DFT results

spinel Zn2SiO4 | PBEsol | formation enthalpy -2.01 eV per atom; vs expt.: Zn2SiO4 (R-3): formation enthalpy = -1643 kJ/mol (298 K, Kubaschewski's thermochemical tables)